Calculated properties

According to DFT (PBE), ordered Cd0.2Zn0.8S (P3m1, no. 156) ((0001) biaxial strain, ε_∥ = +2%, ε_⊥ = 0) has an effective mass of electrons of 0.18 m_0.
At the DFT (PBE) level, rock-salt scandium nitride (Fm-3m, no. 225) shows a density of states N(E) averaged over approximately E_F ± 0.2 eV of 0.021 states/eV per atom, a G_Hill of 157.3 GPa, an E_VRH of 373.7 GPa, a C11 of 390.2 GPa, a C12 of 104.0 GPa and a C44 of 167.6 GPa.
At the DFT (PBE) level, PdNiAs (P-62m, no. 189) (+3.6% uniaxial deformation along [11-20]) shows a density of states N(E) averaged over approximately E_F ± 0.2 eV of 0.673 states/eV per atom, an energy difference ΔE with respect to the unstrained lattice of 4.497 meV per atom and a stress along the uniaxial loading direction (positive for tension) of 2.849 GPa.
At the revTPSS level, lautite (CuAsS) (+2% (001) biaxial strain) shows a computed E_gap of 0.00 eV.
At the DFT (r2SCAN) level, Sc2InN3 (P-3m1, no. 164) (+1% uniaxial deformation along [0001]) shows a static dielectric constant ε_0 of 43.0.
According to rigid-ion Morse (force field), ZnSiO3 (C2/m) (+1% uniaxial strain along [010]) (remark: doubtful: it relaxed to a cell whose proportions differ from the given one's by over 8%; without LO-TO splitting) has a highest-frequency Γ mode without LO–TO splitting of 960 1/cm.
At the DFT (PBE) level, ordered Hf0.25Zr0.75O2 (P-4m2, no. 115) shows a mean atomic volume of 11.4 Å³/atom.
According to DFT (PBE), Pb5C2Ge3 (I-4m2, no. 119) has a mean atomic volume of 28.1 Å³/atom.
At the WC level, SrMgS2 (R-3m, no. 166) shows a computed E_g^dir of 2.892 eV.
At the HSE06@PBE level, ordered AlSb0.25P0.75 (P-43m, no. 215) shows a computed E_g^dir of 1.186 eV.
Experimentally, InP (zinc blende, F-43m) has a highest zone-centre phonon of 302 cm⁻¹ (confocal micro-Raman). At the DFT (r2SCAN) level, wurtzite indium phosphide (remark: without LO-TO splitting) shows a highest-frequency Γ mode without LO–TO splitting of 334 1/cm.
Experiment gives unstrained CdSe (zincblende, F-43m) a band gap of 1.7 eV (300 K). At the HSE06@PBE level, cadmium selenide (F-43m, no. 216) (keeping the CdS lattice) shows a computed E_gap of 1.64 eV.